With a learned potential, on a structure that the potential relaxed and DFT didn't, we obtain for triclinic C20Sb3O2F5 (space group P1) a V_MLIP (MLIP-relaxed geometry, not DFT-relaxed) of 13.32 Å^3/atom, an energy of formation ΔE_f from a machine-learned interatomic potential at the geometry optimized with that potential rather than DFT of -0.674 eV per atom and a ML-potential decomposition energy (negative if stable, structure relaxed by the potential and not by DFT) of 35 meV/atom.

Calculations on tetragonal Ru2VSb (space group I4/mmm) with a learned potential, on a structure that the potential relaxed and DFT didn't yield a V_MLIP (MLIP-relaxed geometry, not DFT-relaxed) of 14.82 Å^3/atom, an energy of formation ΔE_f from a machine-learned interatomic potential at the geometry optimized with that potential rather than DFT of -0.216 eV per atom and a ML-potential decomposition energy (negative if stable, structure relaxed by the potential and not by DFT) of 80 meV/atom.

With a learned potential, on a structure that the potential relaxed and DFT didn't, we obtain for Mg3Ni4Ge4 (space group Immm) a V_MLIP (MLIP-relaxed geometry, not DFT-relaxed) of 14.85 Å^3/atom, an energy of formation ΔE_f from a machine-learned interatomic potential at the geometry optimized with that potential rather than DFT of -0.305 eV per atom and a ML-potential decomposition energy (negative if stable, structure relaxed by the potential and not by DFT) of 66 meV/atom.

Calculations on triclinic ordered Na3.5Li0.5GeO4 (space group P1) with a learned potential, on a structure that the potential relaxed and DFT didn't yield a V_MLIP (MLIP-relaxed geometry, not DFT-relaxed) of 12.49 Å^3/atom, an energy of formation ΔE_f from a machine-learned interatomic potential at the geometry optimized with that potential rather than DFT of -1.966 eV per atom and a ML-potential decomposition energy (negative if stable, structure relaxed by the potential and not by DFT) of 51 meV/atom.

With a learned potential, on a structure that the potential relaxed and DFT didn't, we obtain for triclinic Li8B2O7 (space group P-1) a V_MLIP (MLIP-relaxed geometry, not DFT-relaxed) of 8.53 Å^3/atom, an energy of formation ΔE_f from a machine-learned interatomic potential at the geometry optimized with that potential rather than DFT of -2.361 eV per atom and a ML-potential decomposition energy (negative if stable, structure relaxed by the potential and not by DFT) of 99 meV/atom.

With a learned potential, on a structure that the potential relaxed and DFT didn't, we obtain for rhombohedral Rb2Be2C2O7 (space group R-3m) a V_MLIP (MLIP-relaxed geometry, not DFT-relaxed) of 12.22 Å^3/atom, an energy of formation ΔE_f from a machine-learned interatomic potential at the geometry optimized with that potential rather than DFT of -2.007 eV per atom and a ML-potential decomposition energy (negative if stable, structure relaxed by the potential and not by DFT) of 266 meV/atom.

Calculations on triclinic Na3BiOsVO8 (space group P1) with a learned potential, on a structure that the potential relaxed and DFT didn't yield a V_MLIP (MLIP-relaxed geometry, not DFT-relaxed) of 13.74 Å^3/atom, an energy of formation ΔE_f from a machine-learned interatomic potential at the geometry optimized with that potential rather than DFT of -1.713 eV per atom and a ML-potential decomposition energy (negative if stable, structure relaxed by the potential and not by DFT) of 81 meV/atom.

Calculations on orthorhombic Na7Mn2Cl9F2 (space group Immm) with a learned potential, on a structure that the potential relaxed and DFT didn't yield a V_MLIP (MLIP-relaxed geometry, not DFT-relaxed) of 20.93 Å^3/atom, an energy of formation ΔE_f from a machine-learned interatomic potential at the geometry optimized with that potential rather than DFT of -2.157 eV per atom and a ML-potential decomposition energy (negative if stable, structure relaxed by the potential and not by DFT) of 41 meV/atom.

Calculations on tetragonal Sc3Fe5B2 (space group P4/mbm) with a learned potential, on a structure that the potential relaxed and DFT didn't yield a V_MLIP (MLIP-relaxed geometry, not DFT-relaxed) of 12.62 Å^3/atom, an energy of formation ΔE_f from a machine-learned interatomic potential at the geometry optimized with that potential rather than DFT of -0.206 eV per atom and a ML-potential decomposition energy (negative if stable, structure relaxed by the potential and not by DFT) of 184 meV/atom.

With a learned potential, on a structure that the potential relaxed and DFT didn't, we obtain for tetragonal Sr2FeAsO6 (space group P4/mbm) a V_MLIP (MLIP-relaxed geometry, not DFT-relaxed) of 11.35 Å^3/atom, an energy of formation ΔE_f from a machine-learned interatomic potential at the geometry optimized with that potential rather than DFT of -2.354 eV per atom and a ML-potential decomposition energy (negative if stable, structure relaxed by the potential and not by DFT) of 148 meV/atom.

With a learned potential, on a structure that the potential relaxed and DFT didn't, we obtain for monoclinic Li2CaCr2O8 (space group C2/m) a V_MLIP (MLIP-relaxed geometry, not DFT-relaxed) of 12.53 Å^3/atom, an energy of formation ΔE_f from a machine-learned interatomic potential at the geometry optimized with that potential rather than DFT of -2.184 eV per atom and a ML-potential decomposition energy (negative if stable, structure relaxed by the potential and not by DFT) of 48 meV/atom.

Calculations on tetragonal Be3As2 (space group I-42d) with a learned potential, on a structure that the potential relaxed and DFT didn't yield a V_MLIP (MLIP-relaxed geometry, not DFT-relaxed) of 14.56 Å^3/atom, an energy of formation ΔE_f from a machine-learned interatomic potential at the geometry optimized with that potential rather than DFT of -0.204 eV per atom and a ML-potential decomposition energy (negative if stable, structure relaxed by the potential and not by DFT) of -45 meV/atom.

Calculations on cubic MgRu2Sn (space group Fm-3m) with a learned potential, on a structure that the potential relaxed and DFT didn't yield a V_MLIP (MLIP-relaxed geometry, not DFT-relaxed) of 15.36 Å^3/atom, an energy of formation ΔE_f from a machine-learned interatomic potential at the geometry optimized with that potential rather than DFT of -0.158 eV per atom and a ML-potential decomposition energy (negative if stable, structure relaxed by the potential and not by DFT) of 9 meV/atom.

With a learned potential, on a structure that the potential relaxed and DFT didn't, we obtain for orthorhombic NaLiSi3O7 (space group C222_1) a V_MLIP (MLIP-relaxed geometry, not DFT-relaxed) of 12.33 Å^3/atom, an energy of formation ΔE_f from a machine-learned interatomic potential at the geometry optimized with that potential rather than DFT of -2.948 eV per atom and a ML-potential decomposition energy (negative if stable, structure relaxed by the potential and not by DFT) of 43 meV/atom.

Calculations on rhombohedral NaMnF3 (space group R3) with a learned potential, on a structure that the potential relaxed and DFT didn't yield a V_MLIP (MLIP-relaxed geometry, not DFT-relaxed) of 13.08 Å^3/atom, an energy of formation ΔE_f from a machine-learned interatomic potential at the geometry optimized with that potential rather than DFT of -2.972 eV per atom and a ML-potential decomposition energy (negative if stable, structure relaxed by the potential and not by DFT) of 28 meV/atom. As measured, NaMnF3 (Pnma) has a volume of 12.76 Å³/atom (diffraction).

With a learned potential, on a structure that the potential relaxed and DFT didn't, we obtain for tetragonal NaYb2NiO5 (space group P4/mbm) a V_MLIP (MLIP-relaxed geometry, not DFT-relaxed) of 11.94 Å^3/atom, an energy of formation ΔE_f from a machine-learned interatomic potential at the geometry optimized with that potential rather than DFT of -2.563 eV per atom and a ML-potential decomposition energy (negative if stable, structure relaxed by the potential and not by DFT) of 135 meV/atom.

With a learned potential, on a structure that the potential relaxed and DFT didn't, we obtain for cubic W3Mo4Mn (space group Im-3m) a V_MLIP (MLIP-relaxed geometry, not DFT-relaxed) of 15.32 Å^3/atom, an energy of formation ΔE_f from a machine-learned interatomic potential at the geometry optimized with that potential rather than DFT of 0.078 eV per atom and a ML-potential decomposition energy (negative if stable, structure relaxed by the potential and not by DFT) of 78 meV/atom.

With a learned potential, on a structure that the potential relaxed and DFT didn't, we obtain for triclinic BiNiReO6 (space group P-1) a V_MLIP (MLIP-relaxed geometry, not DFT-relaxed) of 14.92 Å^3/atom, an energy of formation ΔE_f from a machine-learned interatomic potential at the geometry optimized with that potential rather than DFT of -1.387 eV per atom and a ML-potential decomposition energy (negative if stable, structure relaxed by the potential and not by DFT) of 55 meV/atom.

Calculations on Mg5N2TeI2 (space group I4/mmm) with a learned potential, on a structure that the potential relaxed and DFT didn't yield a V_MLIP (MLIP-relaxed geometry, not DFT-relaxed) of 21.15 Å^3/atom, an energy of formation ΔE_f from a machine-learned interatomic potential at the geometry optimized with that potential rather than DFT of -0.958 eV per atom and a ML-potential decomposition energy (negative if stable, structure relaxed by the potential and not by DFT) of 88 meV/atom.

Calculations on Li14Ge3O13 (space group C2) with a learned potential, on a structure that the potential relaxed and DFT didn't yield a V_MLIP (MLIP-relaxed geometry, not DFT-relaxed) of 9.56 Å^3/atom, an energy of formation ΔE_f from a machine-learned interatomic potential at the geometry optimized with that potential rather than DFT of -2.188 eV per atom and a ML-potential decomposition energy (negative if stable, structure relaxed by the potential and not by DFT) of 76 meV/atom.

Calculations on CsNaSn2 (space group I41/acd) with a learned potential, on a structure that the potential relaxed and DFT didn't yield a V_MLIP (MLIP-relaxed geometry, not DFT-relaxed) of 38.15 Å^3/atom, an energy of formation ΔE_f from a machine-learned interatomic potential at the geometry optimized with that potential rather than DFT of -0.205 eV per atom and a ML-potential decomposition energy (negative if stable, structure relaxed by the potential and not by DFT) of 119 meV/atom.

Calculations on trigonal TiSi2N4 (space group P-3m1) with a learned potential, on a structure that the potential relaxed and DFT didn't yield a V_MLIP (MLIP-relaxed geometry, not DFT-relaxed) of 10.18 Å^3/atom, an energy of formation ΔE_f from a machine-learned interatomic potential at the geometry optimized with that potential rather than DFT of -1.219 eV per atom and a ML-potential decomposition energy (negative if stable, structure relaxed by the potential and not by DFT) of 130 meV/atom.

With a learned potential, on a structure that the potential relaxed and DFT didn't, we obtain for Li4Ni3GaGe2 (space group R3m) a V_MLIP (MLIP-relaxed geometry, not DFT-relaxed) of 12.17 Å^3/atom, an energy of formation ΔE_f from a machine-learned interatomic potential at the geometry optimized with that potential rather than DFT of -0.342 eV per atom and a ML-potential decomposition energy (negative if stable, structure relaxed by the potential and not by DFT) of 63 meV/atom.

Calculations on BaCoO3 (space group Pnma) with a learned potential, on a structure that the potential relaxed and DFT didn't yield a V_MLIP (MLIP-relaxed geometry, not DFT-relaxed) of 16.50 Å^3/atom, an energy of formation ΔE_f from a machine-learned interatomic potential at the geometry optimized with that potential rather than DFT of -1.823 eV per atom and a ML-potential decomposition energy (negative if stable, structure relaxed by the potential and not by DFT) of 219 meV/atom. In experiments on BaCoO3 (P-6m2), the volume is 13.11 Å³/atom (diffraction).

Calculations on monoclinic Li3DyS3 (space group Pm) with a learned potential, on a structure that the potential relaxed and DFT didn't yield a V_MLIP (MLIP-relaxed geometry, not DFT-relaxed) of 19.08 Å^3/atom, an energy of formation ΔE_f from a machine-learned interatomic potential at the geometry optimized with that potential rather than DFT of -1.831 eV per atom and a ML-potential decomposition energy (negative if stable, structure relaxed by the potential and not by DFT) of 49 meV/atom.

Calculations on cubic LiRuZnIn (space group F-43m) with a learned potential, on a structure that the potential relaxed and DFT didn't yield a V_MLIP (MLIP-relaxed geometry, not DFT-relaxed) of 15.09 Å^3/atom, an energy of formation ΔE_f from a machine-learned interatomic potential at the geometry optimized with that potential rather than DFT of -0.142 eV per atom and a ML-potential decomposition energy (negative if stable, structure relaxed by the potential and not by DFT) of 77 meV/atom.

Calculations on Rb4LiFe2O8 (space group Cm) with a learned potential, on a structure that the potential relaxed and DFT didn't yield a V_MLIP (MLIP-relaxed geometry, not DFT-relaxed) of 17.26 Å^3/atom, an energy of formation ΔE_f from a machine-learned interatomic potential at the geometry optimized with that potential rather than DFT of -1.545 eV per atom and a ML-potential decomposition energy (negative if stable, structure relaxed by the potential and not by DFT) of 32 meV/atom.

Calculations on monoclinic Li3La3Mo20S46 (space group Cm) with a learned potential, on a structure that the potential relaxed and DFT didn't yield a V_MLIP (MLIP-relaxed geometry, not DFT-relaxed) of 18.47 Å^3/atom, an energy of formation ΔE_f from a machine-learned interatomic potential at the geometry optimized with that potential rather than DFT of -1.097 eV per atom and a ML-potential decomposition energy (negative if stable, structure relaxed by the potential and not by DFT) of 50 meV/atom.

With a learned potential, on a structure that the potential relaxed and DFT didn't, we obtain for rhombohedral Sr7Mn5Re6O32 (space group R3) a V_MLIP (MLIP-relaxed geometry, not DFT-relaxed) of 13.71 Å^3/atom, an energy of formation ΔE_f from a machine-learned interatomic potential at the geometry optimized with that potential rather than DFT of -2.264 eV per atom and a ML-potential decomposition energy (negative if stable, structure relaxed by the potential and not by DFT) of 37 meV/atom.

With a learned potential, on a structure that the potential relaxed and DFT didn't, we obtain for rhombohedral MnNbCl6 (space group R-3) a V_MLIP (MLIP-relaxed geometry, not DFT-relaxed) of 22.74 Å^3/atom, an energy of formation ΔE_f from a machine-learned interatomic potential at the geometry optimized with that potential rather than DFT of -1.476 eV per atom and a ML-potential decomposition energy (negative if stable, structure relaxed by the potential and not by DFT) of 82 meV/atom.

Calculations on monoclinic K2CoO2 (space group C2/c) with a learned potential, on a structure that the potential relaxed and DFT didn't yield a V_MLIP (MLIP-relaxed geometry, not DFT-relaxed) of 19.01 Å^3/atom, an energy of formation ΔE_f from a machine-learned interatomic potential at the geometry optimized with that potential rather than DFT of -1.306 eV per atom and a ML-potential decomposition energy (negative if stable, structure relaxed by the potential and not by DFT) of 83 meV/atom.

With a learned potential, on a structure that the potential relaxed and DFT didn't, we obtain for orthorhombic CsCuCd2Se3 (space group Ama2) a V_MLIP (MLIP-relaxed geometry, not DFT-relaxed) of 27.69 Å^3/atom, an energy of formation ΔE_f from a machine-learned interatomic potential at the geometry optimized with that potential rather than DFT of -0.782 eV per atom and a ML-potential decomposition energy (negative if stable, structure relaxed by the potential and not by DFT) of 49 meV/atom.